At the PET-OMat-S (machine-learned potential) level, HfNb₂CN₂ [C2/m] shows a volume per atom of 11.5 Å³ per atom.
At the revPBE+D3(BJ) level, a two-dimensional (2D) nanosheet of Bi₅SbSeTe₈ (+2% in-plane biaxial strain) shows an ionisation energy of 5.33 eV.
At the PET-MAD-S 1.6 (machine-learned potential) level, a two-dimensional (2D) nanosheet of zirconium(IV) sulfide (ZrS₂) (uniaxial ε = +1.5% along the shortest lattice translation) shows an E_strain of 1.935 meV per atom and a uniaxial membrane stress (negative in compression) of 1.056 N/m.
At the GGA-PBEsol level, Fe₂PBi [P6̄m2] (P = 7.5 GPa) shows a magnetization M of 0.46 Bohr magnetons per atom.
According to DFT-LDA, In₅GaP₆ [Pm] (-4.5% axial strain in the [010] direction) has a longest P bond length in the first coordination shell of 2.558 Å and an average lateral strain of 1.220 %.
At the r2SCAN+D3(BJ) level, B1 gallium(III) nitride shows a formation enthalpy of -0.28 eV/atom. In experiments on GaN (P63mc), the formation enthalpy is -160 kJ/mol (298 K, thermochemical tables).
At the r²SCAN level, Ge₃Si₃N₈ [R3] (remark: doubtful) shows a directional harmonic mean hole mass ⟨1/mh*⟩⁻¹ of 1.496 m0.
According to GGA-PBEsol, Ni₂Cu₃ [C2/m] ((001) biaxial strain, ε = -1.5%) has a volume per atom of 10.7 Å³ per atom.
At the optB88-vdW level, WMo₂S₆ [Cm] (+0.75% axial strain in the [010] direction) shows a volume per atom of 18.5 Å³ per atom.
At the r²SCAN level, herzenbergite (tin(II) sulfide) ((100) biaxial strain, ε = +1.2%) shows a computed direct band gap of 1.392 eV. Experiment gives unstrained SnS (alpha-SnS, orthorhombic Pnma) a smallest direct gap of 1.3 eV (single crystal, 300 K, spectroscopic ellipsometry).
At the r²SCAN level, a two-dimensional (2D) nanosheet of hafnium diselenide (HfSe₂) shows an ionisation energy of 5.95 eV.
According to r²SCAN, Zn2InGa3O8 [R-3m] has a formation enthalpy of -1.95 eV/atom.